Calculated properties

r²SCAN+U run on Co(OH)2 (C2/m) finished: calculated direct band gap = 3.17 eV
hybrid DFT (HSE06) run on CaMg3CdTe5 (R3m, #160) finished: calculated direct band gap = 2.43 eV
hybrid DFT (HSE06) run on Mg3SnI4 (P21/m, #11) finished: calculated direct band gap = 0.69 eV
hybrid DFT (HSE06) run on CsAgSe (Pnma, #62) finished: calculated direct band gap = 3.03 eV
hybrid DFT (HSE06) run on Ba2AuN (R-3m, #166) finished: calculated direct band gap = 1.15 eV
hybrid DFT (HSE06) run on antifluorite Rb2S finished: calculated direct band gap = 3.27 eV, calculated density = 2.86 g/cm3, energy relative to the most stable decomposition products = -420 meV per atom [experiment: density = 2.912 g/cm³ (given as specific gravity)]
r²SCAN+rVV10 run on RbNb3O2N4 (Cmcm, #63) finished: calculated direct band gap = 1.68 eV
HSE06+D3 run on HgInAlTe4 (I-4, #82) finished: calculated direct band gap = 1.90 eV, calculated density = 6.38 g/cm3, energy relative to the most stable decomposition products = -6 meV per atom
hybrid DFT (HSE06) run on K2NaSbF6 (Fm-3m, #225) finished: calculated direct band gap = 5.35 eV
hybrid DFT (HSE06) run on BaCaMo2O8 (C2/c, #15) finished: calculated direct band gap = 6.00 eV, calculated density = 3.64 g/cm3, energy relative to the most stable decomposition products = 24 meV per atom
hybrid DFT (HSE06) run on LiScC (Pnma, #62) finished: calculated direct band gap = 1.11 eV, calculated density = 3.14 g/cm3, energy relative to the most stable decomposition products = 141 meV per atom
hybrid DFT (HSE06) run on TlTaO3 (R3m, #160) finished: calculated direct band gap = 2.26 eV
hybrid DFT (HSE06) run on KAuI3 (I4/mmm, #139) finished: calculated direct band gap = 0.65 eV
HSE06+D3 run on BeGeF4 (P21, #4) finished: calculated direct band gap = 6.66 eV, calculated density = 3.11 g/cm3, energy relative to the most stable decomposition products = 17 meV per atom
r²SCANh run on CaHfO3 (R3c, #161) finished: calculated direct band gap = 6.23 eV, calculated density = 6.83 g/cm3, energy relative to the most stable decomposition products = 16 meV per atom
hybrid DFT (HSE06) run on Li5GaO4 (P-4m2, #115) finished: calculated direct band gap = 5.85 eV
hybrid DFT (HSE06) run on SnSe (P63mc, #186) finished: calculated direct band gap = 0.30 eV [experiment: SnSe (orthorhombic layered Pmcn, Pnma): smallest direct gap = 1.05 eV (300 K, polarised white-light reflection/transmission)]
hybrid DFT (HSE06) run on YBiTe3 (P21/m, #11) finished: calculated direct band gap = 1.70 eV
r²SCAN+D4 run on LiCuSbO4 (P2/c, #13) finished: calculated direct band gap = 1.75 eV
DFT-PBE run on MnW2O7 (R-3, #148) finished: calculated direct band gap = 1.74 eV
hybrid DFT (HSE06) run on CaMg2TeO6 (P-1) finished: calculated direct band gap = 4.79 eV
r²SCAN+rVV10 run on Cs2AgCrI6 (P-3m1, #164) finished: calculated direct band gap = 1.01 eV
hybrid DFT (HSE06) run on Li2C2O4 (Pnnm, #58) finished: calculated direct band gap = 5.86 eV, calculated density = 1.95 g/cm3
hybrid DFT (HSE06) run on CsAuICl2 (I4/mmm, #139) finished: calculated direct band gap = 1.53 eV